DFT results

ThSb2 (P4/nmm), +0.75% biaxial strain in the (110) plane by DFT-PBEsol (remark: without LO-TO splitting) → top optical phonon 146 cm⁻¹
Zn₃LuPAs₂ (P6̄m2), +0.5% uniaxial strain parallel to [0001] by rev-vdW-DF2 → mean electron mass 0.07 electron masses
Cu₂Mg (Fd3̄m), biaxial ε∥ = -1.5%, (111) plane by DFT-PBEsol → density of states within about 0.2 eV of the Fermi level 0.403 states/eV per atom, energy relative to the unstrained cell 4.244 meV/atom, mean in-plane stress, positive in tension -3.239 GPa
Sn₂Ni₃Au₃ (P6̄m2) by AM05 (remark: doubtful: it includes the strain energy of another functional's geometry) → energy of formation 0.0 eV per atom
2H-PbI2 (P-3m1) by MS2 → mean electron mass 0.35 electron masses
ordered PbZr₀.₅Ti₀.₅O₃ (Pmm2) by PBE0 → theoretical band gap 4.1 eV
GeGa2Se2Te2 (I-4m2), on the lattice of GeSc2Se2Te2 by DFT (LDA) → density of states within about 0.2 eV of the Fermi level 0.492 states/eV per atom
Ge₂Au₂Te₅ (P3̄m1) by DFT-PBEsol → theoretical band gap 0.0 eV
Zn4Te3Se (P-43m) by DFT-PBEsol → theoretical smallest direct gap 1.022 eV
YNbO4 (P21), -2% biaxial strain in the (001) plane by DFT-PBEsol → hole mass (harmonic mean over directions) 1.673 m_e, energy relative to the unstrained cell 10.24 meV/atom, mean in-plane stress, positive in tension -6.830 GPa
GeSc2Se2Te2 (Imm2) by rev-vdW-DF2 → volume 27 Å³ per atom
NiCd₄O₅ (R3̄m) by PBE+U → net moment 0.2 μB per atom
ordered Nb₀.₅Ta₀.₅Si (P4/mmm), in the HfTaSi₂ lattice by DFT-r2SCAN → elastic constant C13 41.21 GPa, elastic constant C33 313.5 GPa, elastic constant C44 39.98 GPa, Poisson's ratio (Hill average) 0.281, longitudinal speed of sound in a polycrystal 5.335 km/s, transverse speed of sound in a polycrystal 2.942 km/s
chalcopyrite-type zinc silicon diphosphide by GLLB-SC → mean electron mass 0.36 electron masses [experimental value: electron mass = 0.11 m_e]
Mg₃SbH₃ (Pm3̄m) by GW (G0W0@PBE) → theoretical smallest direct gap 2.546 eV
TiGeO₄ (F4̄3m) by rigid-ion Morse (force field) → volume 22 Å³ per atom
GeSi3 (P3m1) by B3LYP → theoretical smallest direct gap 1.986 eV
PtVSSe₃ (Pm) by r²SCAN+rVV10 (remark: doubtful) → density of states within about 0.2 eV of the Fermi level 0.101 states/eV per atom, spin polarisation near the Fermi level 25.69 %
Pd₅La (P6/mmm) by MACE-MPA-0 (machine-learned potential) → volume 19 Å³ per atom [experimental value: volume = 17.97 Å³/atom (diffraction)]
MgH4ZnO4 (P2/m), +2.4% biaxial strain in the (100) plane by PBE+D3(BJ) → energy relative to the unstrained cell 5.006 meV/atom, mean in-plane stress, positive in tension 4.496 GPa
Zn₇S₄Se₃ (R3m), biaxial ε∥ = +1.2%, (0001) plane by DFT-PBEsol → energy relative to the unstrained cell 2.386 meV/atom, mean in-plane stress, positive in tension 1.694 GPa
Mg₂CaSb₂ (P3̄m1), -1.2% uniaxial strain parallel to [11̄00] by MACE-MPA-0+D3(BJ) (machine-learned potential) → energy relative to the unstrained cell 0.799 meV/atom, uniaxial stress, positive in tension -0.775 GPa
3C-SiC (F-43m) by GW (G0W0@PBE) → theoretical band gap 2.2 eV [experimental value: band gap = 2.3 eV]
alpha-trigermanium tetranitride by DFT-r2SCAN → mean electron mass 0.26 electron masses